First-principles data

Task: estimate the DFT-r2SCAN result for L12 titanium trialuminide (+1% equibiaxial strain in (001), other strain components zero) (remark: without LO-TO splitting).
Answer: highest zone-center phonon 350 cm-1

Task: estimate the DFT-PBEsol result for orthorhombic GeO8Zr3 (Pmmm) (remark: without LO-TO splitting).
Answer: highest zone-center phonon 822 cm-1

Q: What does DFT-r2SCAN give for Mg2Hg2Zn3Te7 (R3m) (remark: without LO-TO splitting)?
A: The highest zone-center phonon is 280 cm-1.

Task: estimate the DFT-r2SCAN result for cubic Au3NaS4Ti (P-43m) (remark: without LO-TO splitting).
Answer: highest zone-center phonon 376 cm-1

Q: What does r2SCAN+rVV10 give for ZrV2S4Se2 (P-3m1) (-2.25% biaxial strain in the (0001) plane, other dimensions held) (remark: without LO-TO splitting)?
A: The highest zone-center phonon is 398 cm-1.

Task: estimate the PET-MAD-S 1.6 (machine-learned potential) result for HfWCu (P4/nmm) (remark: without LO-TO splitting).
Answer: highest zone-center phonon 185 cm-1

Task: estimate the r2SCAN+rVV10 result for trigonal germanium phosphide (GeP) (P-3m1) (remark: without LO-TO splitting).
Answer: highest zone-center phonon 378 cm-1
Measurements on GeP (C2/m) find a highest zone-centre phonon of 375 cm⁻¹ (single crystal, polarised Raman).

Q: What does DFT-r2SCAN give for cubic BiIn4Sb3 (P-43m) (+3% equibiaxial strain in (001)) (remark: without LO-TO splitting)?
A: The highest zone-center phonon is 162 cm-1.

Task: estimate the DFT-PBEsol result for tetragonal Cu2LaLuO2Te2 (P4mm) (remark: without LO-TO splitting).
Answer: highest zone-center phonon 454 cm-1

Q: What does DFT-PBEsol give for tetragonal Cl5Cs2Tl (I4mm) (remark: without LO-TO splitting)?
A: The highest zone-center phonon is 275 cm-1.

Task: estimate the DFT-PBEsol result for tetragonal O8TaTi2Y (I-4m2) (remark: without LO-TO splitting).
Answer: highest zone-center phonon 889 cm-1

Q: What does MACE-MPA-0 (machine-learned potential) give for orthorhombic C2HfSc2 (Immm) (remark: without LO-TO splitting)?
A: The highest zone-center phonon is 575 cm-1.

Task: estimate the DFT-r2SCAN result for tetragonal FeMn4Pd3 (P4/mmm) (remark: without LO-TO splitting).
Answer: highest zone-center phonon 255 cm-1

Q: What does DFT-PBEsol give for tetragonal PdRhTi4 (P4/mmm) (-3% equibiaxial strain in (001), other strain components zero) (remark: without LO-TO splitting)?
A: The highest zone-center phonon is 356 cm-1.

Task: estimate the PET-OMat-S (machine-learned potential) result for monoclinic Ga2HgS2Se2 (C2) (remark: without LO-TO splitting).
Answer: highest zone-center phonon 321 cm-1

Task: estimate the DFT-HSE06 result for orthorhombic potassium metagallate (KGaO2) (Pna2_1) (at the lattice parameters of KAlO2) (remark: without LO-TO splitting).
Answer: highest zone-center phonon 834 cm-1

Q: What does DFT-PBEsol give for tetragonal CdMg2S4Zn (I-4) (remark: without LO-TO splitting)?
A: The highest zone-center phonon is 357 cm-1.

Task: estimate the DFT-r2SCAN result for PtCu3 (Pm-3m) (+1% uniaxial strain along [110]) (remark: without LO-TO splitting).
Answer: highest zone-center phonon 233 cm-1

Task: estimate the DFT-r2SCAN result for 2H-silicon carbide (P6_3mc) (shear strain of +1.5% between the [1-100] and [11-20] directions) (remark: without LO-TO splitting).
Answer: highest zone-center phonon 847 cm-1
In experiments on unstrained SiC (3-layer polytype, F-43m), the highest zone-centre phonon is 795 cm⁻¹ (Raman).

Task: estimate the r2SCAN+D3(BJ) result for CdPbSeTe (P3m1) (at 3 GPa) (remark: without LO-TO splitting).
Answer: highest zone-center phonon 184 cm-1

Q: What does MACE-MPA-0 (machine-learned potential) give for tetragonal CdO4Zn3 (P-4m2) (remark: without LO-TO splitting)?
A: The highest zone-center phonon is 510 cm-1.

Q: What does DFT-r2SCAN give for tetragonal Au4Ti (I4/m) (remark: without LO-TO splitting)?
A: The highest zone-center phonon is 202 cm-1.

Q: What does DFT-HSE06 give for rhombohedral AuGe2La (R-3m) (remark: without LO-TO splitting)?
A: The highest zone-center phonon is 185 cm-1.

Q: What does rVV10 give for HPbSeCl (C2/m) (+3% biaxial strain in the (001) plane) (remark: without LO-TO splitting)?
A: The highest zone-center phonon is 2256 cm-1.

Q: What does DFT-r2SCAN give for rhombohedral Ag3Bi6Ni2Pt (R-3) (+1% equibiaxial strain in (0001)) (remark: without LO-TO splitting)?
A: The highest zone-center phonon is 165 cm-1.

Q: What does DFT-PBEsol give for tetragonal F4MgRbTl (I4mm) (-2.4% equibiaxial strain in (001)) (remark: without LO-TO splitting)?
A: The highest zone-center phonon is 510 cm-1.

Q: What does DFT-r2SCAN give for orthorhombic CdGeO4Pb (Pmc2_1) (remark: without LO-TO splitting)?
A: The highest zone-center phonon is 541 cm-1.

Q: What does DFT (LDA) give for orthorhombic CdPb4S5 (Immm) (remark: without LO-TO splitting)?
A: The highest zone-center phonon is 248 cm-1.

Q: What does DFT-r2SCAN give for rhombohedral BaTiO3 (R3m) (-2.4% uniaxial strain along [1-100]) (remark: without LO-TO splitting)?
A: The highest zone-center phonon is 533 cm-1.
Experiment gives unstrained BaTiO3 (R3m) a highest zone-centre phonon of 522 cm⁻¹ (single crystal, Raman scattering).

Q: What does DFT-PBEsol give for monoclinic Ge4S4SeSn2Te (Cm) (-1% equibiaxial strain in (001)) (remark: without LO-TO splitting)?
A: The highest zone-center phonon is 248 cm-1.

Q: What does PET-OMAD-S (machine-learned potential) give for rhombohedral Al4Pt2Ru (R-3m) (uniaxial strain ∥ [0001]: -2%) (remark: without LO-TO splitting)?
A: The highest zone-center phonon is 373 cm-1.

Q: What does SevenNet-l3i5 (machine-learned potential) give for trigonal LiNaTe2Zn (P3m1) (remark: without LO-TO splitting)?
A: The highest zone-center phonon is 314 cm-1.